Simulation summary

In2SnI8 (C2/m) by HSE06 hybrid DFT => calculated band gap 2.11 eV
YMoO₃(100) surface (Pnma) by band alignment (HSE06, as a correction to r2SCAN) (remark: about 0.5 eV less on a face of like energy) => barrier for holes from InP by HSE06 -1.39 eV, limiting barrier from InP by HSE06 at the most stable face -1.39 eV
ZrGe₂ (Cmcm), fluorine in an interstitial position (Fᵢ) by r2SCAN meta-GGA (remark: sensitive to the k-mesh) => binding energy of one added F atom 1.02 eV
Ni₂₀Sn₃B₆ (Fm3̄m) by r2SCAN meta-GGA => density 8.95 g/cm³, energy above competing phases 11 meV/atom, cohesive energy 5.08 eV/atom, states at Fermi level 0.65 per eV per atom
skutterudite CoP₃, fluorine in an interstitial position (Fᵢ) by r2SCAN meta-GGA => binding energy of one added F atom 2.18 eV, volume that one added F atom takes up -1.1 Å³, change of the cell's net moment with one F atom added 0.00 μB
CsLaW2O8 (C2/c), Nb on W's site by r2SCAN, against HSE06's band edges => defect's donor level, below the conduction-band bottom 3.96 eV, defect's deepest level, from the nearer band edge 1.30 eV, defect's acceptor level, above the valence-band top 1.30 eV, defect's classical barrier to capture 2.93 eV, peak energy of the acceptor's emission 3.24 eV
BaZn2O3 (Cmc21), (010) surface by r2SCAN meta-GGA => surface energy 0.71 J/m2
La₃ZrO (Pm3̄m) by r2SCAN+rVV10 => net moment 0.00 μB/atom
LiLa(CN₂)₂(001) surface (P2₁/m) by r2SCAN+rVV10 => ionization energy 6.41 eV
Mg11Zn24GeO36 (Fmm2), (100) surface by r2SCAN meta-GGA => surface energy 1.14 J/m2
orthorhombic BeSiN2 (Pna21), (010) surface, atoms: as cut by G0W0 from r2SCAN, with the vacuum from r2SCAN => ionisation energy by G0W0 7.84 eV, electron affinity by G0W0 0.42 eV
SrCe₂Cu₄Ge₄ (Immm) by r2SCAN+rVV10 => energy of formation -0.54 eV/atom
YMgAl (P6̄2m), elements: Mg and Y by r2SCAN meta-GGA => energy of the cheapest swap of Mg and Y 2.06 eV
Cd₂Sn₂Sb₃As (C2) by r2SCAN+rVV10 => net moment 0.00 μB/atom
SrPbCl₂F₂ (P4mm) by the study of doping limits (r2SCAN, against HSE06's band edges) => n-type doping limit below the conduction-band bottom 1.24 eV, p-type doping limit above the valence-band top 0.37 eV, higher doping limit 1.24 eV
Ca₃Cd₃Ga₈ (Immm) by r2SCAN meta-GGA => net moment 0.00 μB/atom
CrFe₁₅P₆₄ (C2), pH: 7 by a Pourbaix diagram (r2SCAN, with tabulated energies of ions and oxides) => driving force to decompose in water at pH 7 and 1.23 V 7.49 eV per atom, share of its atoms other than O and H that dissolve or leave as gas at pH 7 and 1.23 V 81 %, volume of the solids with oxygen that it turns into at pH 7 and 1.23 V, over its own 0.3
Ca2Mg2Ga15 (R-3m), (0001) surface, another cut by r2SCAN meta-GGA => surface energy 0.55 J/m2
TaTe₃(010) surface (Cmcm) by r2SCAN+rVV10 => work function 4.97 eV
talc-1A (Mg₃Si₄O₁₀(OH)₂) by r2SCAN+rVV10 => density 2.84 g/cm³, energy above competing phases -16 meV/atom, cohesive energy 5.87 eV/atom; vs experimental value: density = 2.71 g/cm³ (talc, powder, 298 K, specific gravity, filler grade)
Rb₅YO₄ (Pmmn) by HSE06 hybrid DFT => calculated band gap 3.11 eV
G-phase Hf₆Co₁₆Si₇ by r2SCAN meta-GGA => shear modulus 128 GPa, Young's modulus 319 GPa
Co₂AlSi₂ (P3̄m1), Ca in dilute solid solution by r2SCAN meta-GGA => heat of solution of Ca 3.00 eV, heat of solution of Ca at saturation 4.02 eV, change of volume by one atom of Ca 11.5 Å³
ScFe₆Al₆ (Immm) by r2SCAN meta-GGA => density 5.06 g/cm³, energy above competing phases -16 meV/atom, cohesive energy 4.47 eV/atom, states at Fermi level 0.42 per eV per atom